[DFT (PBE)] tetragonal strontium ferromolybdate (I4/m): net magnetization = 0.40 μB per atom; vs expt.: saturation moment per atom 0.34 μB (tetragonal double perovskite, ceramic, SQUID magnetometry)
[DFT (PBE)] Gd2Mg8Bi7 (R-3m): largest site-resolved magnetic moment = 6.89 μ_B, magnetic polarization J = 0.00 T, Fermi-level spin polarization magnitude = 0.0 %, energy change from FM to the most stable non-FM ordering = -5 meV per magnetic atom
[r2SCAN meta-GGA] Ti3Nb2BSb3 (P6_3/mcm): formation enthalpy = -0.49 eV per atom
[r2SCAN+rVV10] CsSbSe2 (P2_1/c), gap: HSE06, wavelength: 589, thickness: 500: calculated E_P at the smallest direct gap = 0.00 eV
[r2SCAN meta-GGA] Ca2Ge (Pnma): volume = 27.8 A^3/atom; vs expt.: Ca2Ge (P63mc): volume 31.39 Å³/atom (diffraction)
[r2SCAN meta-GGA] Y2PbB2 (P-6m2): calculated band-gap energy = 0.00 eV
[r2SCAN meta-GGA] SrAlSnH (P6_3mc): net magnetization = 0.00 μB per atom
[r2SCAN+U] manganese metavanadate (P2_1/c): net magnetization = 0.56 μB per atom
[r2SCAN+U+rVV10] FeThBr6 (P1): volume = 32.3 A^3/atom
[r2SCAN meta-GGA] Mo3Se2I2 (P1), ISPIN = 1: volume = 25.1 A^3/atom
[r2SCAN meta-GGA] Mn2As (P4/nmm) (remark: the magnetic order is undecided): largest site-resolved magnetic moment = 3.99 μ_B, magnetic polarization J = 0.00 T, Fermi-level spin polarization magnitude = 0.0 %, energy change from FM to the most stable non-FM ordering = -121 meV per magnetic atom; vs expt.: ordered moment 3.7 μB (for Mn, site I, neutron diffraction)
[HSE06 hybrid DFT] Th2N2S (P-3m1): volume = 19.2 A^3/atom
[DFT (PBE)] PbTa2O6 (P-31m): volume = 15.0 A^3/atom
[r2SCAN meta-GGA] Fe(OH)2F (Cc): max. AM spin splitting = 0.14 eV, average altermagnetic (AM) splitting of opposite-spin bands = 0.045 eV, altermagnetic (AM) stabilisation energy ΔE = min(E_non-AM) − min(E_AM) = 68.1 meV per magnetic atom
[DFT (PBE)] LaOsAs (P4/nmm), no spin: crystal density = 10.03 g/cm^3, energy of cohesion = 5.78 eV per atom, electronic density of states at the Fermi level N(E_F) = 0.27 per eV per atom
[r2SCAN meta-GGA] Li3Cr3S4I4 (R3m): crystal density = 4.03 g/cm^3, energy relative to competing phases = 191 meV/atom, energy of cohesion = 3.25 eV per atom
[DFT (PBE)] Ti4Nb3Ga (Im-3m): calculated band-gap energy = 0.00 eV
[r2SCAN meta-GGA] V2IrSi (Ama2): net magnetization = 0.00 μB per atom
[r2SCAN meta-GGA] Sr3Mn2Ni4As6 (I4/mmm): largest site-resolved magnetic moment = 3.87 μ_B, magnetic polarization J = 0.00 T, Fermi-level spin polarization magnitude = 0.0 %, energy change from FM to the most stable non-FM ordering = -430 meV per magnetic atom
[r2SCAN meta-GGA] Cs3Fe8As8 (P4/mmm): crystal density = 4.99 g/cm^3, energy relative to competing phases = 29 meV/atom, energy of cohesion = 3.59 eV per atom, electronic density of states at the Fermi level N(E_F) = 0.18 per eV per atom
[r2SCAN+rVV10] Tl4CuHgO4 (C2/c): volume = 21.7 A^3/atom
[r2SCAN+U] Ce2U5O13 (R-3m): volume = 14.2 A^3/atom
[r2SCAN meta-GGA] copper(II) sulfate (P4/n): formation enthalpy = -1.18 eV per atom; vs expt.: CuSO4 (Pnma): formation enthalpy -184.7 kcal/mol (291 K)
[r2SCAN+U] double perovskite Sr2FeOsO6: net magnetization = 0.00 μB per atom